Calculated properties

LaO<sub>6</sub>Sr<sub>2</sub>Ta (space group #12), -2% biaxial strain in the (001) plane by r²SCAN -> electron effective mass m* 0.77 m₀
Cu<sub>4</sub>Pt<sub>3</sub> (space group #160) by PET-OMat-S (machine-learned potential) -> elastic constant C<sub>44</sub> 48.89 GPa, VRH Poisson's ratio 0.332, longitudinal wave velocity of the polycrystalline aggregate 4.344 km s⁻¹, transverse sound velocity v<sub>t</sub> of the polycrystalline aggregate 2.180 km s⁻¹, Debye temperature (elastic) 304.3 K
Ag<sub>2</sub>GeS<sub>3</sub> (space group #9) by HSE -> computed smallest direct gap 1.370 eV; vs observed: Ag2GeS3 (Cmc21): smallest direct gap = 2.13 eV (powder, UV-vis diffuse reflectance)
MgN<sub>5</sub>Zr<sub>4</sub> (space group #71) by r²SCAN -> Debye temperature (elastic) 734.1 K
ordered CdS<sub>0.5</sub>Se<sub>0.5</sub> (space group #66) by LDA (remark: doubtful: it includes the strain energy of another functional's geometry) -> formation energy from the elements -0.55 eV atom⁻¹
Ruddlesden–Popper K3Cd2F7 (space group I4/mmm) by LDA -> electron effective mass m* 0.50 m₀
rock-salt tantalum(IV) carbide (space group #225), +0.8% biaxial strain in the (001) plane by r²SCAN -> ρ 14.18 g/cc, nearest-neighbor distance averaged over all atoms 2.229 Å, shortest bond length from C to its first coordination sphere 2.229 Å, distance from carbon to the furthest atom in its first coordination sphere 2.252 Å, lattice strain perpendicular to the (001) planes -0.230 %; vs observed: unstrained TaC (NaCl type, Fm-3m): density = 14.5 g/cm³ (X-ray density)
AsIrNd (space group #109), on the lattice of NdIrP by HSE -> net spin moment 1.07 μ_B/atom
Ru2CuAl6 (space group C2/m), Immm order by r2SCAN+SOC -> mean atomic volume 16.5 Å^3/atom
Ca<sub>2</sub>InO<sub>6</sub>W (space group #225) by GGA-PBEsol -> mean atomic volume 13.0 Å^3/atom
C<sub>6</sub>H<sub>6</sub>N<sub>2</sub>OSe<sub>2</sub> (space group #4), on the lattice of C6H6N2OS2 by HSE06+D3(BJ) (remark: doubtful) -> electron effective mass m* 5.01 m₀
Sr2SnF8 (space group C2/m) by HSE (remark: doubtful) -> directionally averaged hole effective mass (harmonic mean) 2.469 m₀
SeSn<sub>3</sub>Te<sub>2</sub> (space group #164) by r2SCAN+rVV10 -> formation energy from the elements -0.33 eV atom⁻¹
PBr5 (space group P4/nmm) by HSEsol -> computed smallest direct gap 0.676 eV
In2AlSb3 (space group I4/mmm) by MACE-MPA-0 (machine-learned potential) -> mean atomic volume 27.1 Å^3/atom
ordered Mg<sub>0.5</sub>Zn<sub>0.5</sub>Te (space group #31), +3% uniaxial strain along [100] by DD-RSH-CAM -> computed smallest direct gap 2.744 eV